Calculated properties

We ran r²SCAN on tetragonal Bi2O2Se (I4/mmm) and found that its calculated band gap is 0.9 eV.

When tetragonal YSc4N5 (I4/m) (biaxial ε_∥ = -2%, (110) plane) is calculated with LDA, the calculated band gap is 0.0 eV.

We ran revPBE on trigonal Te and found that its calculated E_g (direct) is 0.245 eV. Measurements on it find a band gap of 0.34 eV (at 10 K, by optical absorption, on a single crystal).

When tetragonal MgVPCl (P4/mmm) (biaxial ε_∥ = -2.25%, (001) plane) is calculated with GGA-PBE, the ΔE vs. the undeformed cell is 9.425 meV per atom and the average in-plane normal stress (+ tensile, − compressive) is -4.177 GPa.

We ran AM05 on rhombohedral CdZrO3 (R3c) (+1% (10-10) biaxial strain, out-of-plane dimension fixed) and found that its directionally averaged hole effective mass (harmonic mean) is 2.138 m₀, its ΔE vs. the undeformed cell is 2.898 meV per atom and its average in-plane normal stress (+ tensile, − compressive) is 3.483 GPa.

We ran GGA-PBE on rhombohedral FeScO3 (R32) (remark: not the ground state) and found that its maximum atom-resolved spin moment is 4.021 μ_B. In experiments on FeScO3 (R3c), the ordered moment is 3.71 μB (for Fe, roughly, at 5 K).

When rhombohedral ScZnAlO4 (R3m) is calculated with LDA, the electron band mass is 0.42 m₀.

We ran LDA on orthorhombic AlTaO4 (Cmc2_1) (uniaxial strain ε = -1.5% along [001]) (remark: doubtful) and found that its electron band mass is 2.08 m₀.

When an isolated sheet of SnS (+1.6% uniaxial strain along the shortest lattice vector) is calculated with PET-OMat-S (machine-learned potential), the min. optical phonon freq. at Γ (imag. as negative) is 48.80 cm^-1.

We ran mBJ on rhombohedral MgZn4S4Se (R3m) and found that its directionally averaged hole effective mass (harmonic mean) is 0.583 m₀.

When TaPV2O10 (Pm) is calculated with GGA-PBE, the formation energy per atom is -2.2 eV per atom.

We ran GGA-PBEsol on cubic ordered Al0.75Ga0.25N (Pm-3m) (external pressure of 12 GPa) and found that its calculated band gap is 2.1 eV. In the lab, Al0.75Ga0.25N (alloy, P63mc) shows a band gap of 5.2 eV (film, doped, 295 K, photoluminescence).

When PbZrO3 (Amm2) (+2.4% biaxial strain in the (001) plane) is calculated with GGA-PBE, the maximum first-shell Zr–neighbour separation r_max is 2.236 Å and the perpendicular strain ε_⊥ along the (001) normal is -2.118 %.

When an isolated sheet of VSeTe (+1% uniaxial strain along the shortest lattice vector) is calculated with GGA-PBEsol, the maximum atom-resolved spin moment is 1.009 μ_B.

When trigonal Ti2YScO6 (P3m1) (external pressure of 6 GPa) is calculated with GGA-PBE, the calculated band gap is 0.0 eV.

When TiNbCAl (R3m) is calculated with GGA-PBEsol, the formation energy per atom is -0.6 eV per atom.

When cubic Cs2GeCl6 (Fm-3m) (biaxial ε_∥ = -0.75%, (001) plane) is calculated with GGA-PBEsol, the ρ_calc is 3.471 g cm⁻³, the nearest-neighbor distance averaged over all atoms is 2.595 Å, the shortest Cs–X distance (X in the first shell) is 3.590 Å, the maximum first-shell Cs–neighbour separation r_max is 3.615 Å and the perpendicular strain ε_⊥ along the (001) normal is 0.711 %. Measurements on unstrained Cs2GeCl6 ((NH4)2PtCl6 type, Fm-3m) find a density of 3.45 g/cm³ (single crystal).

When rhombohedral MoS2 is calculated with GW (G0W0@PBE), the calculated band gap is 1.1 eV.

When cubic Cs2AgInBr6 is calculated with r²SCAN, the calculated E_g (direct) is 0.719 eV. In experiments on Cs2AgInBr6 (Fm-3m), the optical gap is 2.36 eV (powder, diffuse reflectance).

When Ga5AlP5As (Cm) (+1% biaxial strain in the (001) plane) is calculated with LDA, the calculated E_g (direct) is 0.952 eV.

When trigonal AuCoSn2 (P3m1) (biaxial ε_∥ = +1.5%, (0001) plane) is calculated with r²SCAN (remark: doubtful: the average over energy may be far from the value at the Fermi level itself, and can even change the other way), the electronic density of states near the Fermi level (within about 0.4 eV) is 0.641 states/eV per atom.

We ran PBE+U on PbNi3Hf4O12 (Pm) and found that its maximum atom-resolved spin moment is 1.800 μ_B.

We ran r²SCAN on NaCdSb (Pnma) (+1.6% biaxial strain in the (001) plane) and found that its min. optical phonon freq. at Γ (imag. as negative) is 37.23 cm^-1.

When orthorhombic TaW6 (Fmmm) (biaxial ε_∥ = +2%, (010) plane) is calculated with GGA-PBE, the calculated band gap is 0.0 eV.

We ran RPBE on rhombohedral ZnSnN2 (R3m) and found that its calculated band gap is 0.0 eV.

When 2H-WSe2 (P63/mmc) is calculated with PBE+D3(BJ), the ε(0) is 13. In the lab, it shows a static permittivity of 9 (along c).

When cubic Cs2PdF6 (Fm-3m) is calculated with GGA-PBEsol, the min. optical phonon freq. at Γ (imag. as negative) is 60.14 cm^-1.

When PbGeO4 (Cmmm) is calculated with MACE-MPA-0 (machine-learned potential), the bulk modulus B_0 is 164 GPa.

We ran PBE+D3(BJ) on triclinic CuC2N2Se2 (P-1) and found that its formation energy per atom is 0.4 eV per atom.

When hexagonal ordered Ge0.75Si0.25 (P6_3mc) is calculated with GW (G0W0@PBE) (remark: doubtful: the step to a band edge, which was taken from another method's bands, may not hold here), the calculated band gap is 0.6 eV.

We ran GGA-PBE on trigonal TiSiC2 (P3m1) (+1% [0001] uniaxial strain, lateral dimensions fixed) and found that its calculated E_g (direct) is 1.123 eV.

When ZrTa3AlC5 (R3m) (-0.75% uniaxial strain along [0001]) is calculated with MACE-MPA-0 (machine-learned potential), the ΔE vs. the undeformed cell is 0.907 meV per atom and the longitudinal stress in uniaxial tension (+) or compression (−) is -3.418 GPa.